{"compound": "BaMo6S8", "space_group": "R-3", "system": "-1.5% biaxial strain in the (0001) plane", "method": "MACE-MPA-0 (machine-learned potential)", "cell volume per atom [Å^3/atom]": 19.5, "experiment": "unstrained BaMo6S8 (R-3): volume = 19.54 Å³/atom (177 K, diffraction)"}
{"compound": "HfZr2GeO8", "space_group": "Cm", "method": "GGA-PBEsol", "cell volume per atom [Å^3/atom]": 13.2}
{"compound": "AuZn2", "space_group": "I4/mmm", "system": "+0.75% uniaxial strain along [110]", "method": "vdW-DF-cx", "cell volume per atom [Å^3/atom]": 14.9}
{"compound": "TiVO4", "space_group": "Cmmm", "system": "+1.5% biaxial strain in the (100) plane", "method": "PET-OMat-S (machine-learned potential)", "cell volume per atom [Å^3/atom]": 10.8}
{"compound": "BaSrNiAsO6", "space_group": "F-43m", "system": "+2% uniaxial strain along [001]", "method": "GGA-PBEsol", "cell volume per atom [Å^3/atom]": 11.7}
{"compound": "ordered LiTa0.5Nb0.5O3", "space_group": "C2", "method": "SevenNet-l3i5 (machine-learned potential)", "cell volume per atom [Å^3/atom]": 12.7}
{"compound": "MgCd2BeTe4", "space_group": "Cm", "method": "GGA-PBE", "cell volume per atom [Å^3/atom]": 32.1}
{"compound": "Li2TiF6", "space_group": "P42/mnm", "system": "-3% biaxial strain in the (001) plane", "method": "GGA-PBEsol", "cell volume per atom [Å^3/atom]": 10.2, "experiment": "unstrained Li2TiF6 (P42/mnm): volume = 10.64 Å³/atom (diffraction)"}
{"compound": "TiGe", "space_group": "F-43m", "method": "GGA-PBE", "cell volume per atom [Å^3/atom]": 25.1}
{"compound": "ThAs2", "space_group": "P4/nmm", "method": "BLYP", "cell volume per atom [Å^3/atom]": 25.9, "experiment": "volume = 23.86 Å³/atom (diffraction)"}
{"compound": "LuAgSe2", "space_group": "P212121", "system": "+1.2% uniaxial strain along [100]", "method": "GGA-PBEsol", "cell volume per atom [Å^3/atom]": 23.0}
{"compound": "zincblende CuCl", "method": "DFT-LDA", "cell volume per atom [Å^3/atom]": 17.9, "experiment": "volume = 19.90 Å³/atom (diffraction)"}
{"compound": "rocksalt CsF", "space_group": "Fm-3m", "method": "r²SCAN", "cell volume per atom [Å^3/atom]": 27.4, "experiment": "volume = 27.11 Å³/atom (diffraction)"}
{"compound": "In2BiF", "space_group": "P4/nmm", "system": "-2.4% biaxial strain in the (001) plane", "method": "DFT-LDA", "cell volume per atom [Å^3/atom]": 23.7}
{"compound": "La2TiVO6", "space_group": "P4/mmm", "method": "GGA-PBE", "cell volume per atom [Å^3/atom]": 12.2}
{"compound": "Ag2Cu2Al3", "space_group": "I4mm", "system": "-0.5% biaxial strain in the (001) plane", "method": "r²SCAN", "cell volume per atom [Å^3/atom]": 14.5}
{"compound": "CaZn2Sb2", "space_group": "P-3m1", "method": "DFT-LDA", "cell volume per atom [Å^3/atom]": 23.9, "experiment": "volume = 25.50 Å³/atom (diffraction)"}
{"compound": "NiMg", "space_group": "Pm-3m", "method": "GGA-PBEsol", "cell volume per atom [Å^3/atom]": 13.6}
{"compound": "orthorhombic ZnSb", "space_group": "Pbca", "method": "GGA-PBEsol", "cell volume per atom [Å^3/atom]": 23.8, "experiment": "volume = 24.41 Å³/atom (diffraction)"}
{"compound": "PtNiAl3", "space_group": "P3m1", "system": "at 8 GPa", "method": "TPSS", "cell volume per atom [Å^3/atom]": 14.2}
{"compound": "ordered Hf0.25Zr0.75O2", "space_group": "P-4m2", "method": "PET-OMat-S+D3(BJ) (machine-learned potential)", "cell volume per atom [Å^3/atom]": 11.2}
{"compound": "ordered MgS0.5Se0.5", "space_group": "P-4m2", "method": "GGA-PBEsol", "cell volume per atom [Å^3/atom]": 24.3}
{"compound": "KLaHf2O6", "space_group": "Fm-3m", "method": "LDA+U", "cell volume per atom [Å^3/atom]": 13.4}
{"compound": "Mg2Cd4S3Se3", "space_group": "P3m1", "system": "at 6 GPa", "method": "GGA-PBEsol", "cell volume per atom [Å^3/atom]": 23.5}